First-principles data

At the PET-MAD-S 1.6 (machine-learned potential) level, GaIn₃As₃Sb (space group Pm) (remark: without LO-TO splitting) shows an ω_max(Γ) of 222 cm⁻¹.

At the PBEsol level, PbSn₂In₃Sb₃ (space group R3) shows a ΔE_f of -0.01 eV/atom.

At the HSE06 level, CdBa₂O₃ (space group Immm) shows a calculated band gap E_g of 3.10 eV.

At the r2SCAN level, gamma-TaNO (ε_[001] = -1.5%, uniaxial) (remark: without LO-TO splitting) shows an ω_max(Γ) of 970 cm⁻¹. Experimentally, unstrained TaNO (P21/c) has a highest zone-centre phonon of 835 cm⁻¹ (powder, Raman at ambient conditions).

According to HSE06, LaGeTaO6 (space group P-31c) has a calculated band gap E_g of 5.31 eV.

At the r2SCAN level, AlPOTeSe2 (space group P1) shows an average distance from Te to its 2 nearest neighbors of 2.532 Å.

According to r2SCAN, Zn₂CdMgSe₄ (space group R3m) (in the unit cell of MgCdZn₂S₄) has a ⟨d_NN⟩ of 2.385 Å and a ⟨d_NN⟩ (Se site, 4-fold coordination) of 2.420 Å.

According to MS0, FeNbV₂ (space group P4/mmm) (remark: doubtful) has a magnetic moment of 0.12 μ_B/atom.